Volume, by material and method

Cs2MoOS3 (Pnma)
- calculated, r2SCAN+rVV10: 30.28 Å³/atom
- lab: 30.89 Å³/atom (diffraction)

C10H22MgN4O16P4 (P-1)
- calculated, rVV10: 9.244 Å³/atom
- calculated, PET-OMAD-S+D3(BJ) (machine-learned potential): 8.839 Å³/atom
- calculated, r2SCAN+rVV10: 8.98 Å³/atom
- lab: 9.42 Å³/atom (294 K, diffraction)

K2Cu3As4O12 (C2/m)
- calculated, r2SCAN+U: 14 Å³/atom
- calculated, r2SCAN: 14.04 Å³/atom
- lab: 13.99 Å³/atom (diffraction)

C4H20I8N2O4Sb2 (P21/c)
- calculated, r2SCAN+rVV10: 16.18 Å³/atom
- lab: 16.30 Å³/atom (85 K, diffraction)

Nd2Ni7P4 (Pmn21)
- calculated, PBE: 13.91 Å³/atom
- calculated, r2SCAN: 13.75 Å³/atom
- lab: 13.91 Å³/atom (diffraction)

RbGa7 (R-3m)
- calculated, r2SCAN: 22.48 Å³/atom
- calculated, r2SCAN+rVV10: 22.1 Å³/atom
- lab: 22.46 Å³/atom (diffraction)
- lab: 22.46 Å³/atom (diffraction)

EuHg2 (P6/mmm)
- calculated, MACE-MPA-0 (machine-learned potential): 27.99 Å³/atom
- calculated, r2SCAN: 26.56 Å³/atom
- calculated, PBEsol: 24.86 Å³/atom
- lab: 26.42 Å³/atom (diffraction)

C5H4O4N2 (P21)
- calculated, r2SCAN+rVV10: 9.84 Å³/atom
- lab: 10.71 Å³/atom (293 K, diffraction)

Po (R-3m)
- calculated, HSE03: 36.43 Å³/atom
- calculated, PBEsol: 35.69 Å³/atom
- calculated, HSE06: 36.26 Å³/atom
- calculated, SG4: 35.12 Å³/atom
- calculated, r2SCAN+rVV10: 36.44 Å³/atom
- calculated, PET-MAD-S 1.6 (machine-learned potential): 36.78 Å³/atom
- lab: 36.61 Å³/atom (diffraction)

Ni13Ga9 (C2/m)
- calculated, r2SCAN: 11.95 Å³/atom
- lab: 12.32 Å³/atom (diffraction)

C18H20Cl6N2Si2 (P-1)
- calculated, r2SCAN+rVV10: 11.95 Å³/atom
- lab: 12.98 Å³/atom (273 K, diffraction)

Li3BS3 (Pnma)
- calculated, a learned potential, on a structure that the potential relaxed and DFT didn't, by a learned potential, on a structure that it relaxed and DFT didn't: 17.69 Å³/atom
- lab: 18.05 Å³/atom (293 K, diffraction)

LiBa4Ta3O12 (P63mc)
- calculated, HSE06: 13.89 Å³/atom
- calculated, revPBE+D3: 13.96 Å³/atom
- calculated, PBE: 14.24 Å³/atom
- calculated, HSEsol: 13.52 Å³/atom
- calculated, r2SCAN: 13.93 Å³/atom
- calculated, PBEsol: 13.68 Å³/atom
- calculated, r2SCAN0: 13.74 Å³/atom
- calculated, PBE0: 13.89 Å³/atom
- lab: 13.91 Å³/atom (diffraction)

C3H12N12O3 (P-1)
- calculated, r2SCAN+rVV10: 8.54 Å³/atom
- lab: 8.93 Å³/atom (100 K, diffraction)
- lab: 9.20 Å³/atom (296 K, diffraction)

CsSb(PO4)2 (P-3)
- calculated, optB88-vdW: 15.76 Å³/atom
- calculated, PBEsol: 15.65 Å³/atom
- calculated, r2SCAN+rVV10: 15.26 Å³/atom
- calculated, r2SCAN: 15.74 Å³/atom
- calculated, HSE06: 16.1 Å³/atom
- calculated, MACE-MPA-0 (machine-learned potential): 16.28 Å³/atom
- calculated, PBE: 16.53 Å³/atom
- lab: 15.50 Å³/atom (293 K, diffraction)

CsBaCr3F12 (C2/c)
- calculated, r2SCAN+U: 15.46 Å³/atom
- lab: 15.51 Å³/atom (diffraction)